DFT results

According to HSE, cubic perovskite KMgH3 (-2.25% uniaxial strain along [111]) has a calculated band gap of 3.68 eV.

According to PET-MAD-S 1.6 (machine-learned potential), the tantalum tungsten molybdenum carbide TaWMoC2 in R3m has a Hill shear modulus of 127.3 GPa, a Young's modulus E in the Hill approximation of 329.8 GPa, an elastic constant C11 of 413.3 GPa, an elastic constant C12 of 175.8 GPa, an elastic constant C13 of 199.7 GPa and an elastic constant C33 of 441.4 GPa.

According to DFT-LDA, Li5Zn2 in R-3m has a density of states within about 0.2 eV of the Fermi energy of 0.425 states/eV per atom.

At the revPBE+D3(BJ) level, rock-salt CaO in Fm-3m shows an average volume per atom of 13.8 Å³/atom. Measurements on it find a volume of 13.94 Å³/atom (298 K, diffraction).

According to GGA-PBEsol, TiSi2C3 in I-4m2 has an elastic constant C13 of 139.4 GPa, an elastic constant C33 of 327.0 GPa, an elastic constant C44 of 66.13 GPa, a Hill-averaged Poisson ratio of 0.320, a longitudinal sound speed in the polycrystalline material of 9.439 km s⁻¹ and a transverse wave speed c_T in a polycrystalline solid of 4.859 km s⁻¹.

According to bond-order (force field), zinc-blende GaAs in F-43m (+1.5% biaxial strain in the (111) plane) has an average volume per atom of 23.2 Å³/atom. In the lab, unstrained GaAs (F-43m) shows a volume of 22.59 Å³/atom (diffraction).

At the GGA-PBEsol level, CsCl-type HfRu shows an electron MFP at room temperature of 47.38 nm.

At the DFT-LDA level, AgCNi3 in Pm-3m shows a net spin moment of 0.00 μ_B/atom.

According to revPBE, NbZr2CN2 in I4mm has a calculated band gap of 0.00 eV.

At the GGA-PBEsol level, B1 YS (at 0.5 GPa) shows an elastic constant C44 of 25.09 GPa, a Hill-averaged Poisson ratio of 0.296, a longitudinal sound speed in the polycrystalline material of 5.910 km s⁻¹, a transverse wave speed c_T in a polycrystalline solid of 3.184 km s⁻¹ and a θ_D from elastic constants of 388.4 K. Experiment gives YS (Fm-3m) a longitudinal speed of sound of 5.79 km/s (from the elastic constants, on a single crystal) and a transverse speed of sound of 3.18 km/s (from the elastic constants, on a single crystal). Experiment gives YS (Fm-3m) at ambient pressure a C44 of 30 GPa, a Poisson's ratio of 0.284 (single crystal, isotropic average of ultrasonic single-crystal elastic constants) and a Debye temperature of 358 K (single crystal, calorimetric, low-temperature specific heat).

At the DFT-LDA level, Hf2VCN2 in P3m1 (remark: doubtful: it includes the strain energy of another functional's geometry) shows a heat of formation of -1.53 eV atom⁻¹.

According to PET-MAD-S 1.6 (machine-learned potential), the tin silicide SnSi5 in I-4m2 (-1.5% biaxial strain in the (001) plane) has an elastic strain energy of 4.112 meV per atom and a ⟨σ_∥⟩ (tension positive) of -2.001 GPa.